DFT results

## AlPtNi12Cu2 (space group I4/mmm)
EAM (force field) results
transverse elastic wave velocity in the polycrystal: 2.726 km s⁻¹
Debye temperature derived from elastic moduli: 403.8 K

## monoclinic Mg<sub>2</sub>V<sub>2</sub>O<sub>7</sub> (magnesium pyrovanadate) (space group C2/m)
r²SCAN+D3(BJ) results
atomic volume: 12 Å3/atom
experimental value: Mg2V2O7 (P-1): volume 12.13 Å³/atom (diffraction)

## Cu5Al2 (space group R-3m)
PBEsol results
lowest optical phonon frequency at Γ (imaginary shown as negative): 57.09 cm-1

## monoclinic AgNCO (space group P2<sub>1</sub>/m), ultrathin sheet, 1 layer
vdW-DF-C09 results
electron affinity (EA): 3.8 eV

## tetragonal Ti<sub>2</sub>TaNbC<sub>4</sub> (space group P4mm), (1 1 0)-oriented surface, 6.6 Å film
PBEsol results
average DOS within approximately ±0.2 eV of the Fermi level: 0.227 states/eV per atom

## tetragonal SrCuMnGe<sub>2</sub> (space group I-4m2), (1 0 0)-oriented surface, 6.3 Å film
PET-OMat-S (machine-learned potential) results
surface energy per unit area: 1.0 J m-2

## hexagonal Mg<sub>14</sub>MnGa (space group P-6m2), neutral N<sub>i</sub>, 48-atom cell, from the pure elements
MACE-MPA-0 (machine-learned potential) results
E<sub>f</sub>: -1.4 eV

## trigonal Mg<sub>3</sub>Y<sub>3</sub>CuZnGa (space group P3), neutral Y<sub>i</sub>, 27-atom cell
WC results
average DOS within approximately ±0.4 eV of the Fermi level: 0.682 states/eV per atom